{"formula": "YbGePCl", "sg": "R3m", "case": "+1.6% biaxial strain in the (0001) plane", "xc": "r2SCAN+rVV10", "remark": "4f levels left out", "theoretical bandgap energy [eV]": 1.19}
{"formula": "Hf3Ti2N5", "sg": "R-3m", "xc": "WC", "theoretical bandgap energy [eV]": 0.00}
{"formula": "Na2ZnSe2", "sg": "No. 14", "case": "in the unit cell of Na2ZnS2", "xc": "HSE06@PBE", "theoretical bandgap energy [eV]": 2.87, "measured": "unstrained Na2ZnSe2 (Ibam): band gap 2.9 eV (powder, diffuse reflectance)"}
{"formula": "ordered WSe1.25S0.75", "sg": "No. 8", "case": "-2.4% biaxial strain parallel to (100)", "xc": "GFN1-xTB (tight binding)", "theoretical bandgap energy [eV]": 1.37}
{"formula": "magnesium tin nitride (MgSnN2)", "sg": "No. 156", "case": "P = 12 GPa", "xc": "PW91", "theoretical bandgap energy [eV]": 0.00, "measured": "MgSnN2 (alloy, Fm-3m) at ambient pressure: band gap 2.3 eV"}
{"formula": "GeSi2", "sg": "Cm", "case": "-0.75% biaxial strain in the (001) plane", "xc": "DFT-PBEsol", "theoretical bandgap energy [eV]": 0.29}
{"formula": "ordered YSc0.5In0.5N2", "sg": "No. 8", "case": "biaxially strained by +2% in the (001) plane, cell otherwise fixed", "xc": "PBE0+D3(BJ)-ATM", "theoretical bandgap energy [eV]": 2.68}
{"formula": "Sc3Al2InN6", "sg": "No. 12", "case": "+3% biaxial strain parallel to (001)", "xc": "PBE0", "theoretical bandgap energy [eV]": 2.69}